{"compound": "D023 ZrAl3", "space_group": "I4/mmm", "method": "DFT-LDA", "remark": "doubtful: it includes the strain energy of another functional's geometry", "ΔH_f [eV atom⁻¹]": -0.52, "experiment": "formation enthalpy -206.4 kJ/mol (D023 tetragonal (tI16), 298 K, solution calorimetry in liquid Al)"}
{"compound": "BaCo4P12", "space_group": "Im-3", "method": "DFT (PBE)", "ΔH_f [eV atom⁻¹]": -0.54}
{"compound": "Pb3ZrTi2O9", "space_group": "Pmm2", "system": "+2% biaxial strain in the (010) plane", "method": "DFT-LDA", "calculated energy gap [eV]": 1.93}
{"compound": "CaMgSi", "space_group": "Pnma", "method": "DFT (PBE)", "lowest zone-center optical phonon frequency (negative if imaginary) [cm⁻¹]": 118.9}
{"compound": "In3AlAs3Sb", "space_group": "Pmm2", "method": "HSE06 hybrid DFT", "calculated lowest direct bandgap [eV]": 0.804}
{"compound": "Li2SbNbO6", "space_group": "R-3", "method": "DFT (PBE)", "mean atomic volume [Å3/atom]": 10.8}
{"compound": "Ti5B2Si", "space_group": "I4/mcm", "method": "DFT-LDA", "mean atomic volume [Å3/atom]": 12.7}
{"compound": "Hf2S3Se", "space_group": "P3m1", "method": "PBE+D3(BJ)", "mean atomic volume [Å3/atom]": 22.5}
{"compound": "MoAl2", "space_group": "I4/mmm", "method": "r2SCAN meta-GGA", "lowest zone-center optical phonon frequency (negative if imaginary) [cm⁻¹]": 251.0}
{"compound": "Bi2Te", "space_group": "P4/nmm", "system": "at 0.5 GPa", "method": "PBE+D3(BJ)", "volumetric strain [%]": -1.129}
{"compound": "Ga3AlAs2Sb2", "space_group": "Pmm2", "method": "PET-OMAD-S (machine-learned potential)", "mean atomic volume [Å3/atom]": 25.6}
{"compound": "Mg3Cu2O4Cl2", "space_group": "I4/mmm", "method": "rev-vdW-DF2", "ΔH_f [eV atom⁻¹]": -1.59}